beta-silicon nitride(0001) surface, 7.3 Å film
functional: PBEsol
electron affinity χ: 4.05 eV
experimental value: Si3N4 (amorphous): electron affinity 2.1 eV

ordered GeS0.5Se0.5 (space group #26)
functional: r²SCAN+rVV10
computed band-gap energy: 1.06 eV
experimental value: GeS0.5Se0.5 (alloy, Pnma): band gap 1.38 eV (polarised absorption and photoreflectance)

Al4GeO8 (space group C2/m), (001) surface, 22.8 Å film
functional: r2SCAN
remark: doubtful: it includes the strain energy of another functional's geometry
surface energy σ: 1.74 J/m²

TiSi (titanium monosilicide) (space group #65), (010) surface, 6.2 Å film
functional: PBEsol
E_vac − EF: 3.67 eV

LuAl3 (space group P63/mmc), (0001) surface, 9.2 Å film
functional: r²SCAN+rVV10
N(E) within ~0.2 eV of EF: 0.613 states/eV per atom

ordered TiW0.5Mo0.5Si2 (space group #25), point defect Pb_{Ti} (next to 6 Si, 2 Ti and 4 W), 1 in 8
functional: MS2
remark: doubtful: it includes the strain energy of another functional's geometry
energy of substitution: 4.74 eV

Ag2AlGaAs2I2 (space group C2), (100) surface, 15.3 Å film
functional: PBEsol+D3
computed minimum direct band gap: 0.873 eV

ordered Si0.5Ge0.5(11-20) surface (space group #187), 7.8 Å film, hydrogen-capped
functional: PBEsol0
E_vac − E_VBM: 5.47 eV

K (space group Im-3m), (110) surface, 14.8 Å film
functional: LDA
N(E) within ~0.2 eV of EF: 0.796 states/eV per atom

ordered Ge0.5Si0.5O2 (space group #65)
functional: HSE06@PBE
computed minimum direct band gap: 5.044 eV

Rb2HfF6 (rubidium hexafluorohafnate) (space group #164)
functional: PBEsol
remark: doubtful: it includes the strain energy of another functional's geometry
ΔEf: -3.41 eV per atom

CdZnGeS4 (space group #74)
functional: PET-MAD-S 1.6+D3(BJ) (machine-learned potential)
B0: 81 GPa

PdAs2 (palladium diarsenide) (space group #15)
functional: PBEsol
ΔEf: -0.23 eV per atom

Ga7As3PSb3 (space group #1)
functional: PET-OMAD-S (machine-learned potential)
B0: 58 GPa

δ-AuSn (space group #194), point defect Pd_{Au}, 25% Pd
functional: LDA
N(E) within ~0.4 eV of EF: 0.343 states/eV per atom

HgZnTe2 (space group R3m), (11-20) surface, 4.4 Å film
functional: WC
electron affinity χ: 3.45 eV

Lu2S3 (space group R-3c), (0001) surface, 12.0 Å film
functional: r2SCAN
surface energy σ: 0.37 J/m²

ordered SnS0.5Se1.5 (space group #6)
functional: HSE06@PBE
computed band-gap energy: 1.18 eV

ordered Hf0.5Ti0.5Ge0.5Si1.5 (space group #5)
functional: MACE-MPA-0 (machine-learned potential)
B0: 149 GPa

CuTi2S4 (copper titanium sulfide) (space group #141)
functional: GFN1-xTB (tight binding)
N(E) within ~0.4 eV of EF: 1.013 states/eV per atom

Cd2SSe (space group P4/mmm), (110) surface, 11.0 Å film
functional: PBE+D3
electron affinity χ: 5.05 eV

ordered In0.5Ga0.25Al0.25N (space group #156), point defect Cd_{Al}, 1 in 4
functional: HSEsol
remark: doubtful
net spin magnetization integrated over the cell: 0.000 μ_B
maximum local spin moment: 0.003 μ_B

SnSiGe2 (space group Pmm2)
functional: HSEsol
computed ε(lowest unoccupied) − ε(highest occupied): 0.000 eV

HfPtS2Se2 (space group #6), 2D sheet, 1 layer
functional: rev-vdW-DF2
ΔEf: -0.84 eV per atom